Calculated properties

[r2SCAN] NbP [I41md]: computed energy band gap = 0.00 eV; vs experiment: band gap = 0 eV (non-centrosymmetric tetragonal, metallic, no gap)
[HSE06] BiCs3Te3 [P2_13]: computed energy band gap = 2.22 eV
[r2SCAN] V2O3 [Pbcn]: computed energy band gap = 0.00 eV; vs experiment: V2O3 (C2/c): band gap = 0.6 eV (at an unstated temperature)
[HSE06] spinel CdGa2O4 [Fd-3m]: computed energy band gap = 3.40 eV; vs experiment: band gap = 3.5 eV (powder, diffuse reflectance)